Calculated properties

We ran LDA on 2H-silicon carbide (initialized in the wurtzite phase) and found that its volume is 10 Å³/atom. Measurements on it find a volume of 10.34 Å³/atom (diffraction).
We ran GGA-PBEsol on Ag (space group Fm-3m) and found that its volume is 17 Å³/atom. In experiments on it, the volume is 16.87 Å³/atom (diffraction).
We ran GGA-PBE on orthorhombic MgSiN2 (space group Pna21) (+1% biaxial strain in the (010) plane) and found that its volume is 11 Å³/atom.
When HgInGaTe4 (space group Aem2) is calculated with optB88-vdW, the volume is 35 Å³/atom.
When ordered Ta0.5Nb0.5N (space group C2/m) (P = 3 GPa) is calculated with r²SCAN, the volume is 11 Å³/atom.
When FeSi-type RuSi (space group P213) (+0.75% biaxial strain in the (001) plane) is calculated with r²SCAN, the volume is 13 Å³/atom.
When HfTi4Se10 (space group P-3m1) (+1.5% biaxial strain in the (0001) plane) is calculated with PBE+D3(BJ), the volume is 22 Å³/atom.
We ran PET-OMat-S (machine-learned potential) on TaVO5 (space group P21/m) (P = 4.5 GPa) and found that its volume is 13 Å³/atom. Experiment gives TaVO5 (Pnma) at ambient pressure a volume of 16.19 Å³/atom (diffraction).
When RbNaH2O2 (space group Pm) (-3% [001] uniaxial strain) is calculated with GGA-PBEsol, the volume is 15 Å³/atom.
We ran GGA-PBE on Ba3Mg2CdB3O9F3 (space group R3) and found that its volume is 14 Å³/atom.
When SmCo3P7 (space group R-3c) is calculated with GGA-PBE, the volume is 15 Å³/atom.
When ordered HgS0.25Se0.75 (space group P3m1) is calculated with r²SCAN (remark: doubtful), the volume is 29 Å³/atom.
When ordered RuGe0.75Si0.25 (space group R3) is calculated with GGA-PBE, the volume is 14 Å³/atom.
We ran MACE-MPA-0 (machine-learned potential) on ordered Ge0.5Si0.5O2 (space group Cmmm) and found that its volume is 9 Å³/atom.
When ScIn2N3 (space group Cmc21) (-0.5% [001] uniaxial strain) is calculated with MACE-MPA-0 (machine-learned potential), the volume is 16 Å³/atom.
We ran SevenNet-l3i5 (machine-learned potential) on FeCoNi2B2 (space group Fmm2) (-2.4% uniaxial strain along [010]) and found that its volume is 9 Å³/atom.
When TlAlSb2 (space group P-4m2) is calculated with revPBE, the volume is 35 Å³/atom.
When ordered RbCl0.6Br0.4 (space group Immm) is calculated with optB88-vdW, the volume is 37 Å³/atom.
When TaWO5 (space group Amm2) (+3% biaxial strain in the (100) plane) is calculated with GGA-PBEsol, the volume is 14 Å³/atom.
We ran PET-OMAD-S (machine-learned potential) on ordered W0.75Mo0.25O3 (space group R-3) ((11-20)-plane biaxial strain: -1%) and found that its volume is 13 Å³/atom.
When Pb3STe2 (space group I4/mmm) is calculated with PET-MAD-S 1.6 (machine-learned potential), the volume is 32 Å³/atom.
We ran PET-MAD-S 1.6 (machine-learned potential) on CuBeN (space group P21/c) and found that its volume is 10 Å³/atom.
When Cu4V2O7 (space group C2221) is calculated with PBE+U, the volume is 14 Å³/atom.
When Sn3N4 (space group P31c) is calculated with PET-MAD-S 1.6+D3(BJ) (machine-learned potential), the volume is 17 Å³/atom.